Computed values

| compound | space group | case | measured | functional | result |
|---|---|---|---|---|---|
| tetragonal PtDySb | I-4m2 | under uniaxial strain of +2% in the [001] direction | - | PBEsol | unit cell dimension a 4.592 Å; unit-cell parameter c 6.689 Å; mass density 11.29 g/cm³; average nearest-neighbor distance 2.841 Å; shortest Pt nearest-neighbour distance 2.841 Å; longest Pt–neighbour distance in the first coordination sphere 2.841 Å |
| Y2TaNb3Ge4 | C222 | - | - | r2SCAN | unit cell dimension a 5.701 Å; lattice constant b 11.98 Å; unit-cell parameter c 5.700 Å; mass density 7.913 g/cm³; average nearest-neighbor distance 2.678 Å |
| monoclinic Sn2ZrHfS8 | P2/m | - | - | HSE06+D3 | unit cell dimension a 6.370 Å; lattice constant b 3.632 Å; unit-cell parameter c 12.14 Å; mass density 4.515 g/cm³; average nearest-neighbor distance 2.539 Å; lattice parameter β (conventional cell) 91.17 deg |
| orthorhombic AlPt2 | Pmma | (100) plane strained biaxially by -3% | AlPt2 (Pmma): a = 16.297, b = 3.921, c = 5.439 Å (on the paper's own axes) | r2SCAN | unit cell dimension a 16.92 Å; lattice constant b 3.807 Å; unit-cell parameter c 5.299 Å; mass density 16.24 g/cm³; average nearest-neighbor distance 2.555 Å; shortest Al nearest-neighbour distance 2.478 Å |
| tetragonal Ga2Hf6C | P4/mmm | - | - | r2SCAN | unit cell dimension a 4.414 Å; unit-cell parameter c 8.545 Å; mass density 12.19 g/cm³; average nearest-neighbor distance 2.581 Å |
| Mg2Sc2Pt3 | R-3m | -3% biaxial strain in the (0001) plane | - | r2SCAN | unit cell dimension a 4.441 Å; unit-cell parameter c 22.20 Å; mass density 9.510 g/cm³; average nearest-neighbor distance 2.689 Å; shortest Pt nearest-neighbour distance 2.654 Å; longest Pt–neighbour distance in the first coordination sphere 3.120 Å |
| orthorhombic C5H5BrClN | Pca21 | pressure: 1.5 GPa | C5H5BrClN (Pca21): a = 14.274, b = 4.44, c = 10.581 Å (297 K, X-ray diffraction, on the paper's own axes) | r2SCAN+D3(BJ) | unit cell dimension a 14.18 Å; lattice constant b 4.040 Å; unit-cell parameter c 10.30 Å; mass density 2.188 g/cm³; average nearest-neighbor distance 1.221 Å; shortest H nearest-neighbour distance 1.068 Å |
| monoclinic TaTiO4 | P21/c | - | - | r2SCAN | unit cell dimension a 7.238 Å; lattice constant b 5.109 Å; unit-cell parameter c 7.411 Å; mass density 7.221 g/cm³; average nearest-neighbor distance 1.926 Å; lattice parameter β (conventional cell) 100.7 deg |